1. SrZn2SiAs (space group I4mm): SG4 E_form -0.39 eV/atom
2. MgPdTe (space group F-43m): HSE E_form -0.89 eV/atom
3. Se2S (space group C2): r2SCAN+D3(BJ) (remark: doubtful: it relaxed to a cell whose proportions differ from the given one's by over 8%) calculated direct band gap 1.699 eV
4. InGaPSb (space group P3m1), sheared by +4.5% between the [0001] and [1-100] axes: r²SCAN calculated VBM–CBM gap 0.28 eV
5. LiGaSeS (space group I212121), biaxially strained by -0.75% in the (001) plane: CHGNet 0.3.0 (machine-learned potential) (remark: without LO-TO splitting) top zone-centre optical mode 307 cm⁻¹
6. Cu2ZnPbSe4 (space group I-4), pressure: 4 GPa: r²SCAN electronic density of states near the Fermi level (within about 0.2 eV) 0.208 states/eV per atom
7. YNiBi (space group P63/mmc): LDA (remark: doubtful: the k-mesh, or the interpolation on it, may be too coarse) electronic density of states near the Fermi level (within about 0.2 eV) 0.417 states/eV per atom
8. Ag2InGaSe4 (space group I-4): GGA-PBEsol arithmetic mean of the Voigt and Reuss shear moduli 16.32 GPa, Young's modulus (Voigt–Reuss–Hill average) 44.71 GPa, elastic stiffness c11 71.84 GPa, elastic stiffness c12 51.10 GPa, elastic stiffness c13 50.33 GPa, elastic stiffness c33 67.82 GPa
9. fluorite-type LuH2 (space group Fm-3m): GGA-PBEsol V/N 10.2 Å³/atom; vs experiment: volume 10.62 Å³/atom (diffraction)
10. Na2CaHfTe4 (space group P2/m): revTPSS directional harmonic mean hole mass ⟨1/m_h*⟩⁻¹ 0.281 m₀
11. TiV2Ru (space group Immm): AM05 electronic density of states near the Fermi level (within about 0.2 eV) 0.654 states/eV per atom, mean Fermi speed 4.395 10⁵ m/s
12. CaHOF (space group R3m), +1.6% biaxial strain in the (0001) plane, other dimensions held: GGA-PBEsol frequency of the lowest Γ-point optical mode (negative values denote imaginary frequencies) 219.0 cm⁻¹, ⟨ε_∞⟩ 2.296, isotropically averaged refractive index n(λ → ∞) 1.515, optical birefringence (extraordinary minus ordinary) -0.062